First-principles data

formula  space group  system  functional  atomic volume [Å³/atom]  experiment
La2V5Sb3  Cmcm  -  r2SCAN+rVV10  22.1  -
Cr₂SiOSe₄  R3m  -  r2SCAN+rVV10  21.1  -
Sn₃O₅  P2₁/c  -  r2SCAN+rVV10  13.8  -
HgAs2S4  P1  -  r²SCAN  26.0  -
TmHf₃O₃N₃  I2₁3  -  r²SCAN  13.0  -
Mn₂Ir  P4/mmm  -  r²SCAN  14.0  -
NaCd₂AuS₄  Cmmm  -  r2SCANh  20.9  -
NiSb₂ (nickel diantimonide)  Pa3̄  no spin  r2SCAN+rVV10  20.3  NiSb2 (Pnnm): volume 20.95 Å³/atom (diffraction)
P₂N₃Se  Cmc2₁  no spin  r2SCAN+rVV10  14.5  -
Fe₃Zn₃As₄  P4̄m2  -  r2SCAN+rVV10  18.5  -
Mn₂SBr₂  Cmcm  -  r2SCAN+rVV10  25.9  -
MgW₂O₆  C2/c  -  r2SCAN+U  10.9  -